Task: estimate the vdW-DF-cx result for Nb₂Ti₃Cu₄ in P-3m1.
Answer: volume 15 Å³/atom

Q: What does GFN1-xTB (tight binding) give for InAlP₂ in P-4m2 (uniaxial strain ∥ [001]: +1%)?
A: The volume is 24 Å³/atom.

Task: estimate the SG4 result for Ca₂Ni₂O₅ in P4/mmm (+2.4% isotropic strain within the (110) plane).
Answer: volume 11 Å³/atom

Task: estimate the r²SCAN result for CdCr₂TiO₆ in R3.
Answer: volume 11 Å³/atom

Q: What does GGA-PBEsol give for VRh₃ in P6₃/mmc?
A: The volume is 13 Å³/atom.
In the lab, VRh3 (Pm-3m) shows a volume of 13.66 Å³/atom (diffraction).

Q: What does r²SCAN give for Ca₂Ni₆SnC in R-3m (-1.2% isotropic strain within the (0001) plane)?
A: The volume is 15 Å³/atom.

Q: What does r²SCAN+rVV10 give for As2SeOBr2 in Pm?
A: The volume is 24 Å³/atom.

Task: estimate the LDA result for MgTiFe4 in F-43m (+0.5% uniaxial strain along [111]).
Answer: volume 12 Å³/atom